How well do first-principles methods describe TbNiBi (F-43m)?

Lattice constant a: calculated: PBEsol 6.395 Å | expt.: 6.413 Å (polycrystal, powder X-ray diffraction)